Task: estimate the vdW-DF2 result for Co2MnGe (Fm-3m).
Answer: net magnetic moment 1.25 μB per atom
When it is measured, the saturation moment per atom is 1.278 μB (saturation magnetisation).

Q: What does r2SCAN+D4 give for Cu2MnIn (Fm-3m)?
A: The net magnetic moment is 1.00 μB per atom.
As measured, Cu2MnIn (Fm-3m) has a saturation moment per atom of 0.988 μB (Heusler, 0 K).

Task: estimate the BEEF-vdW result for YCo3B2 (#191).
Answer: net magnetic moment 0.00 μB per atom

Task: estimate the PBE+D3 result for Cr2AlC MAX phase (#194) (remark: in its own antiferromagnetic order).
Answer: net magnetic moment 0.00 μB per atom

Q: What does PBEsol give for monoclinic TaNi3?
A: The net magnetic moment is 0.00 μB per atom.

Q: What does r2SCAN give for monazite EuPO4?
A: The net magnetic moment is 1.00 μB per atom.

Task: estimate the LDA result for Ba2YCu3O7 (Pmmm).
Answer: net magnetic moment 0.00 μB per atom

Task: estimate the revPBE result for orthorhombic CrB.
Answer: net magnetic moment 0.00 μB per atom

Task: estimate the B3LYP result for A15 Nb3Au.
Answer: net magnetic moment 0.23 μB per atom

Q: What does PBE+U give for rock-salt SmTe (#225) (explicit 4f valence electrons)?
A: The net magnetic moment is 3.00 μB per atom.

Q: What does OFR2 give for Rh2Si (#62)?
A: The net magnetic moment is 0.00 μB per atom.

Q: What does vdW-DF-cx give for NdFeO3 (Pnma) (remark: in its own antiferromagnetic order; 4f moments left out)?
A: The net magnetic moment is 0.00 μB per atom.

Q: What does revPBE+D3 give for C15 YFe2 (Fd-3m)?
A: The net magnetic moment is 0.99 μB per atom.
Experimentally, it has a saturation moment per atom of 0.97 μB.

Task: estimate the PBEsol result for Co2SiO4 (#62) (remark: in its own antiferromagnetic order).
Answer: net magnetic moment 0.00 μB per atom

Q: What does PBEsol give for cubic perovskite KMnF3 (remark: in its own antiferromagnetic order)?
A: The net magnetic moment is 0.00 μB per atom.

Task: estimate the r2SCAN result for Ti5Ge3 (P63/mcm).
Answer: net magnetic moment 0.00 μB per atom

Q: What does r2SCANh give for spinel Yb2CdS4 (remark: in its own antiferromagnetic order)?
A: The net magnetic moment is 0.00 μB per atom.

Q: What does revPBE+D3 give for HfRh3 (#221)?
A: The net magnetic moment is 0.00 μB per atom.

Task: estimate the MS2 result for cubic V3Si.
Answer: net magnetic moment 0.16 μB per atom

Q: What does vdW-DF2 give for hexagonal Pd2Ge (#189)?
A: The net magnetic moment is 0.00 μB per atom.

Q: What does PBEsol give for Ti2AlC MAX phase (P63/mmc)?
A: The net magnetic moment is 0.00 μB per atom.

Q: What does r2SCANh give for inverse spinel CoGa2O4 (#74) (remark: in its own antiferromagnetic order)?
A: The net magnetic moment is 0.00 μB per atom.

Task: estimate the vdW-DF2 result for Cr2GeC MAX phase (remark: in its own antiferromagnetic order).
Answer: net magnetic moment 0.00 μB per atom

Q: What does PBE0 give for Ba2GdInSe5 (#36) (remark: in its own antiferromagnetic order)?
A: The net magnetic moment is 0.00 μB per atom.